DFT results

With PBE, we obtain for O6Pb2RuZr (space group R3m, rhombohedral) a formation energy per atom of -1.7 eV/atom. Calculations on M'-type O4TaY with SevenNet-0 (machine-learned potential) yield a mean atomic volume of 13 Å^3/atom. Experiment gives O4TaY (P2/c) a volume of 12.22 Å³/atom (diffraction). With PBE, we obtain for Ca3Pb (space group Pm-3m, cubic) (+1.6% uniaxial strain along [001], other dimensions held) a theoretical E_gap of 0.0 eV. With PBE, we obtain for Cd4S3Se (space group Pmm2) (+1.6% biaxial strain in the (001) plane) a maximum first-shell bond length around cadmium of 2.678 Å and a lattice strain perpendicular to the (001) planes of -2.281 %. Calculations on CaScBiTe2Se2 (space group P2/m) with PBEsol yield a ρ_calc of 5.745 g/cm³, a nearest-neighbor distance averaged over all atoms of 2.814 Å, a unit-cell edge length a of 7.006 Å, a b-axis length of 4.227 Å, a unit cell dimension c of 7.100 Å and a ∠(a, c) of the conventional cell of 103.5 °. Calculations on ZrTaHf2N4 (space group R-3m) (on the lattice of ZrTaNb2N4) with PBEsol yield a nearest-neighbor distance averaged over all atoms of 2.198 Å and an average distance from the Hf site to its 6 nearest neighbors of 2.197 Å. With PBE, we obtain for a sheet of HfSe2 a CBM depth below vacuum of 4.9 eV. Calculations on Pr3Co4Al4 (space group Cmcm) with PBE yield a formation energy per atom of -0.2 eV/atom. Calculations on HfNb2O9Pb3 (space group Cmmm, orthorhombic) (+2.4% biaxial strain in the (001) plane) with r2SCAN yield a unit-cell edge length a of 5.925 Å, a b-axis length of 17.68 Å, a unit cell dimension c of 4.019 Å, a ρ_calc of 8.914 g/cm³, a nearest-neighbor distance averaged over all atoms of 2.212 Å and a minimum first-shell coordination distance d_min of Hf of 2.010 Å. With rVV10, we obtain for GeMg3O4 (space group Cm, monoclinic) a theoretical lowest direct bandgap of 2.325 eV. With GW (G₀W₀@PBEsol), we obtain for tetragonal BaTiO3 (space group P4mm) (+1.5% biaxial strain in the (001) plane, other dimensions held) a theoretical E_gap of 3.3 eV. Experimentally, unstrained BaTiO3 (P4mm) has a band gap of 3.4 eV. With SevenNet-0 (machine-learned potential), we obtain for Cd2SSe2Zn (space group Cm, monoclinic) (+1% biaxial strain in the (100) plane) a mean atomic volume of 27 Å^3/atom. With PBEsol, we obtain for Pd2Si (space group P-62m) (at 5 GPa) a mean atomic volume of 14 Å^3/atom. Measurements on Pd2Si (P-62m) at ambient pressure find a volume of 13.94 Å³/atom (diffraction). With PBE, we obtain for AgNiSn2 (space group P-3m1, trigonal) a formation energy per atom of -0.1 eV/atom. With PBE, we obtain for O8Sn3Zr (space group P2, monoclinic) (on the lattice of Sn3GeO8) a theoretical E_gap of 2.3 eV. With PBEsol, we obtain for GaN4Sc2Y (space group I4/mmm, tetragonal) a formation energy per atom of -1.4 eV/atom. Calculations on CSc3Sn (space group Pm-3m, cubic) with RPBE yield a formation energy per atom of -0.8 eV/atom. Calculations on BaCaO6Sn2 (space group P4/mmm, tetragonal) with r2SCAN yield a formation energy per atom of -2.4 eV/atom. With HSE06@PBE, we obtain for Hf4ZrO10 (space group C2/m) (at 10 GPa) a theoretical E_gap of 5.7 eV. Calculations on Li6LaYP4 (space group P2/m) with AM05 (remark: doubtful: it includes the strain energy of another functional's geometry) yield a formation energy per atom of -1.0 eV/atom. With PBEsol, we obtain for GeN4Si2 (space group P21/m, monoclinic) (-2% biaxial strain in the (001) plane) a unit-cell edge length a of 7.610 Å, a b-axis length of 2.916 Å, a unit cell dimension c of 7.862 Å, a ρ_calc of 4.015 g/cm³, a nearest-neighbor distance averaged over all atoms of 1.744 Å and a minimum first-shell coordination distance d_min of Si of 1.726 Å. With PBE+D3(BJ), we obtain for MoSSe (space group P63mc, hexagonal) an elastic stiffness c33 of 68.02 GPa, an elastic stiffness c44 of 22.41 GPa and a polycrystalline Poisson's ratio ν (Hill average) of 0.204. Calculations on HfO8SiZr2 (space group I-42m, tetragonal) with PBEsol yield a theoretical E_gap of 4.1 eV. With LDA (VWN), we obtain for zinc-blende OZn a CBM effective mass of 0.12 m₀. In the lab, OZn (phase not stated) shows an electron mass of 0.24 m_e (single crystal, bare mass, magnetic field perpendicular to c, cyclotron resonance).